Computed values

With DFT-r2SCAN, we obtain for TaIrZn2 in F-43m an average volume per atom of 14.8 A^3/atom.
With PET-OMAD-S (machine-learned potential), we obtain for ZnPb2Sn2Te5 in Cm an average volume per atom of 32.0 A^3/atom.
Calculations on tetragonal Au-Ag-Zn compound Au₂AgZn in P4/mmm, No. 123 with DFT-r2SCAN yield an average volume per atom of 16.5 A^3/atom.
With DFT-r2SCAN, we obtain for orthorhombic ZnIn₂GeN₄ in Fmm2, No. 42 an average volume per atom of 13.4 A^3/atom.
With MACE-MPA-0 (machine-learned potential), we obtain for tetragonal Ti-Ni-Ag compound TiNiAg in I4mm, No. 107 an average volume per atom of 15.0 A^3/atom.
With PBEsol+D3(BJ), we obtain for SrIn2S4 in I422 an average volume per atom of 24.2 A^3/atom. Measurements on SrIn2S4 (Fddd) find a volume of 25.66 Å³/atom (diffraction).
With DFT-PBEsol, we obtain for hexagonal Mn₄AlSnC₂ (manganese aluminum tin carbide) in P-6m2, No. 187 (remark: not the ground state) an average volume per atom of 11.5 A^3/atom.
With SevenNet-l3i5 (machine-learned potential), we obtain for orthorhombic BeCd₂O₃ (beryllium cadmium oxide) in Cmc2₁, No. 36 an average volume per atom of 12.5 A^3/atom.
With r2SCAN+rVV10, we obtain for Sr2RuGa3 in P63/mmc an average volume per atom of 21.2 A^3/atom.
With optPBE-vdW, we obtain for tetragonal Ca-Pt-In compound CaPtIn₆ in P4/mmm, No. 123 an average volume per atom of 26.7 A^3/atom.
Calculations on α-cristobalite SiO2 in P41212 with DFT-HSE06 yield an average volume per atom of 15.2 A^3/atom. Experiment gives it a volume of 14.36 Å³/atom (301 K, diffraction).
Calculations on monoclinic K₂OsO₂F₄ in C2/m, No. 12 with DFT-PBEsol (remark: doubtful: two programs disagree under PBEsol) yield an average volume per atom of 14.4 A^3/atom.
With DFT (LDA), we obtain for RbNa2Au3Sb2 in R-3m an average volume per atom of 24.9 A^3/atom.
With PET-OMat-S (machine-learned potential), we obtain for trigonal Fe₅Si (iron silicide) in P-3m1, No. 164 an average volume per atom of 11.1 A^3/atom.
With PET-OMAD-S (machine-learned potential), we obtain for tetragonal ordered Hf₀.₅Ti₀.₅CuSi₂ in P4mm, No. 99 an average volume per atom of 14.1 A^3/atom.
With DFT-r2SCAN, we obtain for NaCl-type NaH an average volume per atom of 13.7 A^3/atom. In the lab, it shows a volume of 14.53 Å³/atom (diffraction).
Calculations on tetragonal La-Pd-Sn compound LaPd₄Sn₂ in P4₂/mnm, No. 136 with DFT-r2SCAN yield an average volume per atom of 19.9 A^3/atom.
With DFT-r2SCAN, we obtain for Pd6BBi2 in Fm-3m an average volume per atom of 16.6 A^3/atom.
Calculations on trigonal Ir-Co-Ag compound IrCo₄Ag₃ in P3m1, No. 156 with DFT-PBEsol yield an average volume per atom of 13.3 A^3/atom.
Calculations on orthorhombic PtNi₂B (platinum nickel boride) in Cmcm, No. 63 with DFT-r2SCAN yield an average volume per atom of 10.4 A^3/atom.
Calculations on orthorhombic Zr-Rh compound ZrRh₂ in Pnma, No. 62 with MACE-MPA-0 (machine-learned potential) yield an average volume per atom of 16.3 A^3/atom.
With SevenNet-l3i5 (machine-learned potential), we obtain for CrIr in Cmmm an average volume per atom of 13.3 A^3/atom.
With DFT-r2SCAN, we obtain for Ni3Sn-type La₃Al in P6₃/mmc, No. 194 an average volume per atom of 30.9 A^3/atom.
With DFT-r2SCAN, we obtain for hexagonal CrMo₂CN₂ in P-6m2, No. 187 an average volume per atom of 9.5 A^3/atom.